Computed values

* Ti2VCN2 (I4mm), at 8 GPa: r2SCAN calculated band gap 0.0 eV
* Y2Ni5Si2 (P4/mmm): PBEsol density of states within about 0.2 eV of the Fermi level 0.523 states/eV per atom, shear modulus (Hill average) 50.99 GPa, Young's modulus (Hill average) 136.2 GPa, elastic constant C11 193.5 GPa, elastic constant C12 90.39 GPa, elastic constant C13 124.5 GPa
* Ca3Ga3Si2SbO14 (P321): TM mean electron mass 0.42 m_e
* cubic perovskite barium ruthenate (Pm-3m): LAK volume 14 Å³/atom; vs lab value: BaRuO3 (R-3m): volume = 13.78 Å³/atom (diffraction)
* MnCoCd2 (P4/mmm): PBEsol bulk modulus 111 GPa
* FeRh2Ga3 (P4/mmm): HSE06 bulk modulus 212 GPa
* FeCo4Pt6Rh (Pmm2): r2SCAN density of states within about 0.4 eV of the Fermi level 0.812 states/eV per atom, spin polarisation near the Fermi level -47.34 %, largest spin moment on one atom 3.278 μB
* MgZrPdCd (F-43m): PET-OMat-S (machine-learned potential) energy of formation -0.4 eV/atom